Calculated properties

compound  symmetry  case  experiment  functional  remark  result
cubic MgZn2Ge6As8  P4_332  -  -  r²SCAN  -  density ρ 4.98 g/cm3; energy above the lowest-energy combination of other phases 32 meV atom⁻¹; E_coh 3.17 eV/atom
monoclinic Na2MgNb4O8  P2/m  -  -  r²SCAN  -  density ρ 5.74 g/cm3; energy above the lowest-energy combination of other phases 7 meV atom⁻¹; E_coh 6.08 eV/atom
tetragonal ordered Ta2Se0.5S0.5  P4mm  -  -  r2SCAN+rVV10  -  ⟨γ⟩_Wulff 0.72 J/m^2; fraction of the Wulff shape covered by the predominant {hkl} family 73 %; flatness of the equilibrium crystal habit 5.64; crystal elongation from the Wulff construction 1; sphericity of the equilibrium crystal shape 0.59; formation energy ΔEf for a 5 nm crystallite -0.447 eV/atom
tetragonal Sm3Ni4Si4I  I-4m2  -  -  r²SCAN  -  ⟨γ⟩_Wulff 0.72 J/m^2; fraction of the Wulff shape covered by the predominant {hkl} family 60 %; flatness of the equilibrium crystal habit 3.41; crystal elongation from the Wulff construction 1; sphericity of the equilibrium crystal shape 0.73; formation energy ΔEf for a 5 nm crystallite -0.759 eV/atom
tetragonal Ba2CaMoO6 (001) surface  I4/m  against: GaAs  -  r2SCAN+rVV10  from the mean of two faces 1.1 eV apart; about 1.1 eV more on a face of like energy  ionisation potential from a semi-local functional 5.19 eV; electron affinity (semilocal DFT) 2.63 eV
cubic Sr3Zn3Te2O12  Ia-3d  -  -  r2SCAN+rVV10  -  G 59 GPa; Young's modulus 154 GPa
LiCu4Cd10Ga5S20  P2  -  -  r²SCAN  -  density ρ 4.50 g/cm3; energy above the lowest-energy combination of other phases 46 meV atom⁻¹; E_coh 3.28 eV/atom
Cu2BeSnS4  I-42m  (110) surface  -  r²SCAN  may be polar  surface energy per unit area 0.6 J/m^2
tetragonal CsCu2NbSe2S2  P-4  -  -  r2SCAN+rVV10  -  ⟨γ⟩_Wulff 0.27 J/m^2; fraction of the Wulff shape covered by the predominant {hkl} family 73 %; flatness of the equilibrium crystal habit 1; crystal elongation from the Wulff construction 2.32; sphericity of the equilibrium crystal shape 0.81; formation energy ΔEf for a 5 nm crystallite -0.841 eV/atom
YGe3  Cmcm  (111) surface  -  r²SCAN  -  surface energy per unit area 1.0 J/m^2
Pd8AlSi3  Pm-3m  -  -  r²SCAN  -  G 29.8 GPa; Young's modulus 84.5 GPa
orthorhombic La3NiBi  Pnma  -  -  r²SCAN  the magnetic order is undecided  net magnetic moment μ 0.2 μ_B/atom
tetragonal CsRh10Al8Te2  P4/mmm  -  -  GGA-PBEsol  -  bulk modulus B 89 GPa
wolframite indium tantalate  -  -  -  r2SCAN, of the electrons alone, at long wavelengths  -  birefringence magnitude 0.079; real part of the refractive index 2.120
monoclinic Ti2Ir2PtZn (11-2) surface  C2/m  -  -  GGA-PBEsol  -  electron work function 4.6 eV
monoclinic In2Se5  P2_1/m  -  -  r2SCAN+rVV10  -  V/N 29 A^3/atom
orthorhombic AlOI (aluminum oxyiodide)  Pca2_1  -  -  HSE06+D3  -  calculated minimum vertical gap between the valence and conduction bands 2.91 eV; bandgap calculated with spin–orbit coupling (SOC) 2.69 eV; density ρ 4.30 g/cm3; energy above the lowest-energy combination of other phases 91 meV atom⁻¹
triclinic nickel metavanadate  -  -  volume = 10.88 Å³/atom (diffraction)  r²SCAN  -  V/N 11 A^3/atom
cubic Th4Ge3Bi (100) surface  Pm-3m  -  -  RPBE  -  nitrogen adsorption energy calculated with the RPBE functional -0.89 eV
monoclinic Ac2Te3O12  P2_1/c  -  -  HSE  -  net magnetic moment μ 0.0 μ_B/atom
hexagonal AlSF  P-6m2  -  -  r²SCAN  -  bulk modulus B 101 GPa
TlBaHfTaO6  F-43m  -  -  r²SCAN  -  net magnetic moment μ 0.0 μ_B/atom
rhombohedral ordered MgTe0.8Se0.2  R3m  -  -  HSE06+D3  -  V/N 24 A^3/atom
rhombohedral SrMgSbBr  R-3m  -  -  r2SCAN+rVV10  -  bulk modulus B 28 GPa